Q: What does r2SCAN+rVV10 give for In1 S3 Sm1 (Pmc21) (remark: 4f levels left out)?
A: The calculated energy band gap is 1.74 eV.

Q: What does r²SCAN give for Cd3 Pd1 (I4/mmm)?
A: The calculated energy band gap is 0.00 eV.

Q: What does HSE give for Pb2 S1 Te1 (R-3m)?
A: The calculated energy band gap is 1.01 eV.

Task: estimate the HSE result for KCuO (I4/mmm).
Answer: calculated energy band gap 2.93 eV

Task: estimate the HSE result for Ag1 K1 O1 (I4/mmm).
Answer: calculated energy band gap 2.94 eV

Q: What does HSE give for Bi8Se7 (P-3m1)?
A: The calculated energy band gap is 0.00 eV.

As measured, TeO3 (R-3c) has an optical gap of 3.1 eV (at an unstated temperature, by diffuse reflectance).
Task: estimate the evGW0 result for TeO3 (R-3c).
Answer: calculated energy band gap 3.70 eV

Task: estimate the r2SCAN+rVV10 result for Cu8 Si1 (Cmcm).
Answer: calculated energy band gap 0.00 eV

Q: What does HSE give for B1 Cu2 Ga1 Se4 (I-4)?
A: The calculated energy band gap is 2.11 eV.

Task: estimate the an optimally tuned hybrid with spin-orbit coupling result for CdAlSbTe (R3m).
Answer: calculated energy band gap 1.72 eV

Task: estimate the r²SCAN result for Mg1 Zn4 Zr3 (Im-3m).
Answer: calculated energy band gap 0.00 eV

Task: estimate the HSE result for Mo1 O33 Ta12 (C2).
Answer: calculated energy band gap 3.81 eV

Task: estimate the r2SCANh result for As3 Ge2 Mg2 P1 (C2).
Answer: calculated energy band gap 1.97 eV

When Ni0.9Li0.1O (rock salt, Fm-3m) is measured, the band gap is 2.75 eV (doped, film, optical transmittance).
Task: estimate the r²SCAN result for Li1 Ni9 O10 (P-1).
Answer: calculated energy band gap 0.00 eV

Task: estimate the GGA-PBEsol result for Ru1 Sb2 Zr5 (I4/mcm).
Answer: calculated energy band gap 0.00 eV

Task: estimate the HSE result for Br3 Cs1 Zn1 (C2/c).
Answer: calculated energy band gap 4.30 eV